Computed values

1. RbInS2 in C2/c: DFT (PBEsol) unit-cell edge length a 11.077 Å, unit-cell parameter b 11.077 Å, c 15.558 Å, beta 100.33 deg; vs measured: a = 11.065, b = 11.064, c = 15.58 Å (single crystal, 153 K, single-crystal X-ray diffraction, on the paper's own axes)
2. tetragonal BaO2: RPBE εs 25.0; vs measured: static permittivity 10.7 (C11, at 2 MHz)
3. Li2GeO3 in Cmc21: r2SCAN+D3 (remark: without LO-TO splitting) highest optical phonon frequency at Γ 817 cm⁻¹
4. GaF3 in R-3c: B3LYP mean atomic volume 12.6 Å3/atom; vs measured: volume 11.77 Å³/atom (293 K, diffraction)
5. Heusler Co2TiAl in Fm-3m: vdW-DF-cx magnetization M 0.24 μB per atom; vs measured: saturation moment per atom 0.177 μB (at 4.2 or 5 K)
6. hcp Er: B3LYP (remark: perhaps far from converged in the k-mesh) G (polycrystalline average) 27.9 GPa, isotropic modulus of elasticity E 68.7 GPa, ν_iso 0.231, C11 86.9 GPa, C12 28.9 GPa, C13 20.7 GPa; vs measured: shear modulus 29.6 GPa (low reliability), Young's modulus 73.4 GPa (hcp), Poisson's ratio 0.24 (298 K), C11 86.3 GPa (hcp, single crystal, 298 K), C12 30.5 GPa (hcp, single crystal, 298 K), C13 22.7 GPa (hcp, single crystal, 298 K, adiabatic)
7. scacchite (MnCl2): revPBE+D3 (remark: D3 may have made this false) enthalpy of formation -1.32 eV atom⁻¹; vs measured: formation enthalpy -481.3 kJ/mol, or -1.663 eV/atom (298 K)
8. wurtzite CdSe in P63mc: BLYP (remark: the highest of several in any direction) νLO(Γ) 178 cm⁻¹; vs measured: zone-centre LO phonon 211 cm⁻¹ (wurtzite, single crystal, A1)
9. MoI2 in Cmce: r2SCAN+rVV10 atomisation energy per atom 3.41 eV atom⁻¹
10. Ba2HgS5 in Pnma, based on the r²SCAN-rVV10 crystal structure: G0W0 and the Bethe-Salpeter equation, for the lowest exciton, which may be dark or indirect calculated Eg,opt 2.64 eV
11. rock-salt BaTe in Fm-3m, on the r2SCAN+rVV10 structure: evGW0 calculated energy gap 3.20 eV
12. GdScO3 in Pnma, r²SCAN-relaxed geometry: CAM-B3LYP calculated energy gap 9.41 eV